tetragonal intermetallic PtPd3Ni4 [No. 139], +3% biaxial strain in the (001) plane; EAM (force field); volume 13 Å³ per atom
ramsdellite TiO2; DFT-HSE06; longest distance from O to its first shell of neighbours 2.064 Å
tetragonal intermetallic Ag2NiAu [No. 123], at 1.5 GPa; DFT-r2SCAN; lattice constant a 2.820 Å; lattice constant c 7.739 Å; density 12.72 g/cm³; mean distance to the nearest neighbour 2.690 Å; shortest distance from Ag to its first shell of neighbours 2.647 Å; longest distance from Ag to its first shell of neighbours 2.917 Å
tetragonal ordered W0.5Mo0.5Pt [No. 123]; DFT-PBEsol; theoretical band gap 0.0 eV
tetragonal EuZnSbF [No. 129]; SevenNet-0 (machine-learned potential); bulk modulus 51 GPa
ErSBr [Pmmn]; PBEsol+D3; largest spin moment on one atom 2.890 μB
orthorhombic intermetallic FeCoNi [No. 62]; DFT-HSE06 (remark: doubtful); volume 12 Å³ per atom
hexagonal strontium magnesium silicide SrMgSi4 [No. 191]; DFT-HSE06 (remark: doubtful: it includes the strain energy of another functional's geometry); formation energy 0.0 eV per atom
cubic intermetallic EuMg5 [No. 216]; DFT-r2SCAN; net magnetic moment 1.2 μB per atom
triclinic C6H10Br2HgN2S4 [No. 2], at 3 GPa; rVV10; theoretical smallest direct gap 2.446 eV
monoclinic tantalum oxide Ta2O5 [No. 12], at 6 GPa; TM; median energy of the optical transitions 6.731 eV
orthorhombic intermetallic FeCoPtNi5 [No. 25]; DFT-r2SCAN; theoretical band gap 0.0 eV
hexagonal titanium vanadium indium carbide TiVInC [No. 186]; r²SCAN+rVV10; volume 14 Å³ per atom
SrPd5Ge2 [Immm], +1.2% biaxial strain in the (001) plane; PET-OMat-S (machine-learned potential); energy relative to the unstrained cell 2.511 meV/atom; mean in-plane stress, positive in tension 1.821 GPa
orthorhombic magnesium zirconium tantalum nitride Mg2ZrTaN4 [No. 74], Imma order with 46% unlike pairs; DFT-HSE06 (remark: doubtful: it includes the strain energy of another functional's geometry); formation energy -1.3 eV per atom
Ni3Cu [Pmmn]; DFT-PBEsol; formation energy 0.1 eV per atom
cubic magnesium hafnium lead oxide MgHfPb2O6 [No. 216]; DFT-HSE06; density 8.444 g/cm³; mean distance to the nearest neighbour 2.213 Å; lattice constant a 8.248 Å; mean distance from the Mg site to its 12 nearest neighbours 2.916 Å
monoclinic tin fluoride SnF4 [No. 15], at 3 GPa; r²SCAN+D3(BJ); mean electron effective mass 0.50 electron masses
tetragonal BaMn2As2O [No. 123], spins parallel; DFT (LDA); volume 17 Å³ per atom
Na4SeO5 [I4]; DFT-HSE06; formation energy -1.3 eV per atom
Rb2NbI6 [Fm-3m]; BEEF-vdW; Poisson's ratio (Hill average) 0.292; longitudinal speed of sound in a polycrystal 1.830 km/s; transverse speed of sound in a polycrystal 0.992 km/s; elastic Debye temperature 92.79 K
orthorhombic strontium nitride SrN6 [No. 70]; DFT-r2SCAN; lattice constant a 6.121 Å; lattice constant b 11.59 Å; lattice constant c 11.76 Å; density 2.733 g/cm³; mean distance to the nearest neighbour 1.391 Å [measured: a = 6.12, b = 11.546, c = 11.826 Å (single crystal, single-crystal X-ray diffraction, on the paper's own axes), density = 2.73 g/cm³]
tetragonal Hf2GeSiO8 [No. 115], +1% biaxial strain in the (001) plane; mBJ; theoretical smallest direct gap 4.742 eV
Pd2Ge3 [P63/mmc]; DFT-PBEsol; lattice constant a 4.002 Å; lattice constant c 12.50 Å; density 8.253 g/cm³; mean distance to the nearest neighbour 2.546 Å
TiB4 [Immm]; TM; theoretical band gap 0.0 eV
tetragonal copper gallium telluride CuGa2Te4 [No. 121], started as Fmm2; DFT-HSE06; bulk modulus 33 GPa
tetragonal CrTeO6 [No. 123]; CHGNet 0.3.0 (machine-learned potential) (remark: without LO-TO splitting); highest zone-center phonon frequency 802 cm⁻¹
tetragonal chromium aluminum fluoride CrAlF6 [No. 123], P4/mmm order with 67% unlike pairs; DFT-HSE06; volume 13 Å³ per atom
tetragonal intermetallic Y4Ir3Au [No. 123]; rSCAN (remark: doubtful); density of states within about 0.2 eV of the Fermi level 0.399 states/eV per atom
orthorhombic magnesium platinum boride Mg2Pt4B [No. 65], -1% biaxial strain in the (001) plane; DFT-r2SCAN; lattice constant a 4.129 Å; lattice constant b 11.78 Å; lattice constant c 4.239 Å; density 13.53 g/cm³; mean distance to the nearest neighbour 2.280 Å; shortest distance from Pt to its first shell of neighbours 2.065 Å
tetragonal intermetallic VMnAl2 [No. 123]; OFR2; density of states within about 0.2 eV of the Fermi level 0.690 states/eV per atom; spin polarisation near the Fermi level 6.52 %; largest spin moment on one atom 2.423 μB
tetragonal Hf2FeIr2CoGa2 [No. 115]; DFT-HSE06; formation energy -0.7 eV per atom